DFT results

formula, space group, system, functional, remark, result, experimental value
tetragonal Ga₂Mg₄N, "I4₁/amd, #141", "neutral nitrogen self-interstitial (Nᵢ), 28-atom supercell, elemental reference states", DFT (PBEsol), -, ΔEf -0.4 eV, -
trigonal BGaPSb, "P3m1, #156", "neutral antimony antisite on the boron site (SbB), 36-atom supercell, elemental reference states", TM, doubtful: it includes the strain energy of another functional's geometry, ΔEf 2.3 eV, -
In2Ga4Te3S3, Cm, -, MACE-MPA-0+D3(BJ) (machine-learned potential), -, lowest q = 0 optical phonon frequency ν_opt (minus sign if imaginary) 38.33 cm-1, -
rhombohedral BiCl₆InRb₂, "R3, #146", -, r²SCAN+D4, -, calculated bandgap energy 2.6 eV, -
SrTeO4, C2/c, -, N12, -, total (electronic + ionic) dielectric constant 11, -
trigonal Br₆CoCs₂Sc(101̄0) slab, "P3̄m1, #164", t_film = 6.6 Å, hybrid DFT (HSE06), -, electron affinity (EA) 2.0 eV, -
CaMg2Au3, P4/mmm, -, mBEEF, -, DOS within ~0.4 eV of EF 0.355 states/eV per atom, -
cubic H₂Na₆SeTe, "Fm3̄m, #225", -, RPA@r²SCAN, doubtful: it includes the strain energy of another functional's geometry, energy relative to the composition-weighted average of Na₃TeH and Na₃SeH in their Pm3̄m forms 12.91 meV per atom, -
hexagonal InNi₃, -, "substitutional platinum impurity at the nickel site (PtNi), 1 of 18 replaced", DFT (PBEsol), -, DOS within ~0.4 eV of EF 1.144 states/eV per atom; degree of spin polarisation around EF -19.07 %; max. atomic spin moment ms 0.210 μ_B, -
orthorhombic AlLaZn, "Imm2, #44", "neutral zinc antisite on the lanthanum site (ZnLa) (site 1 of 2), 24-atom supercell, elemental reference states", DFT (LDA), doubtful: it includes the strain energy of another functional's geometry, ΔEf 2.3 eV, -
monoclinic Ge₂PtTaZr, "Cm, #8", -, r²SCAN+SOC, -, DOS within ~0.4 eV of EF 0.450 states/eV per atom, -
Ag8Sn3, C2/m, -, hybrid DFT (HSE06), -, calculated bandgap energy 0.0 eV, -
triclinic CuO₆Ta₂(100) slab, "P1̄, #2", t_film = 14.6 Å, DFT (r2SCAN), not the ground state, net magnetic moment μ 0.1 μB/atom, -
rhombohedral BaSb₂Th(112̄0) slab, "R3̄m, #166", t_film = 11.5 Å, HISS, -, calculated direct band gap 0.397 eV, -
orthorhombic Ge₂Ru₂Sr(010) slab, "Fddd, #70", t_film = 7.8 Å, PET-MAD-S 1.6 (machine-learned potential), -, surface energy per unit area 1.6 J/m², -
triclinic Bi₅S₄SbTe₅, "P1, #1", "neutral bismuth antisite on the tellurium site (BiTe) (next to 2 Bi and 1 Sb), 30-atom supercell, elemental reference states", vdW-DF-cx, doubtful: it includes the strain energy of another functional's geometry, ΔEf 0.6 eV, -
MoTe₂, -, "substitutional aluminum impurity at the molybdenum site (AlMo) in a sheet, Al doping level: 25%", LAK, doubtful: the cell isn't fully relaxed, electron work function 4.7 eV, -
monoclinic CaCoO₈S₂, "C2/m, #12", -, optB88-vdW, doubtful, calculated maximum bandgap in the neighbourhood of the Fermi energy 0.932 eV, -
tetragonal Au₁₂CrIn₃, "P4/mmm, #123", "substitutional cadmium impurity at the indium site (CdIn) (site 1 of 2), 1 of 6 replaced", WC, -, DOS within ~0.4 eV of EF 0.365 states/eV per atom; degree of spin polarisation around EF 0.87 %; total spin magnetic moment of the cell 8.628 μ_B; max. atomic spin moment ms 3.828 μ_B, -
rhombohedral Mg₂Pb₃S₄Se(112̄0) slab, "R3̄m, #166", t_film = 8.0 Å, LAK, "doubtful: the cells may differ in a second way, such as a distortion that only some of them made, so their differences needn't come from the stated change", electron affinity (EA) 3.0 eV, -
W2MoGe3Si3, I4mm, "(110) surface, 9.2 Å film", DFT (PBEsol), -, nearest-neighbor distance averaged over all atoms 2.538 Å; slab thickness between the outermost nuclei 7.400 Å; minimum nearest-neighbour distance 2.481 Å, -
tetragonal Ag₃Sc₂, "I4/mmm, #139", "substitutional cadmium impurity at the silver site (CdAg) (next to 9 Ag and 5 Sc), 1 of 15 replaced", r²SCAN+SOC, doubtful: it includes the strain energy of another functional's geometry, substitution energy 0.1 eV, -
orthorhombic FeHf₂Zr, "Cmc2₁, #36", -, SevenNet-0 (machine-learned potential), -, bulk elastic modulus 99 GPa, -
tetragonal Pd₉TiY₂, "P4/mmm, #123", "neutral yttrium self-interstitial (Yᵢ), 24-atom simulation cell", DFT (PBEsol), doubtful: the cell's symmetry or starting geometry may have kept it from a lower structure, DOS within ~0.4 eV of EF 0.333 states/eV per atom, -
Zr2TiAl3, P63/mmc, -, PET-MAD-S 1.6 (machine-learned potential), -, bulk elastic modulus 102 GPa, -
trigonal Bi₄SSe, "P3̄m1, #164", "substitutional tellurium impurity at the selenium site (TeSe), 1 of 6 replaced", DFT (r2SCAN), -, cell parameter a 4.216 Å; c-axis lattice parameter 24.29 Å; mean dopant-site bond length (CN = 3) 3.173 Å; relative change in volume per atom 1.269 %, -
cubic AgAlCaY, "F4̄3m, #216", "neutral silver monovacancy (VAg), 32-atom simulation cell", DFT (r2SCAN), -, mean outward NN displacement Δr around the defect -0.024 Å; maximum host-atom displacement 0.058 Å, -
MgInCl3, Pm-3m, "neutral Cl-on-In antisite, 40-atom cell", r²SCAN+rVV10, doubtful: the cell's symmetry or starting geometry may have kept it from a lower structure, calculated maximum bandgap in the neighbourhood of the Fermi energy 3.779 eV; calculated E_gap (HOMO-LUMO) 0.000 eV, -
Sc6BiSe3, P21/m, "(100) surface, 10.0 Å film", HSE12s, -, electron work function 3.1 eV, -
monoclinic C₃N₅Ta₃W₅, "Pm, #6", "neutral nitrogen monovacancy (VN) (site 2 of 5), 32-atom supercell, elemental reference states", PET-MAD-S 1.6 (machine-learned potential), doubtful: it relaxed to a cell whose proportions differ from the given one's by over 8%, ΔEf 2.3 eV, -
monoclinic AsIn₆N₂P₃, "Cm, #8", -, hybrid DFT (HSE06), -, calculated E_gap (HOMO-LUMO) 0.037 eV, -
NiWO4, P2/c, -, r²SCAN+rVV10, not the ground state, max. atomic spin moment ms 1.671 μ_B, "ordered moment 2.25 μB (for Ni, by neutron diffraction, on a single crystal)"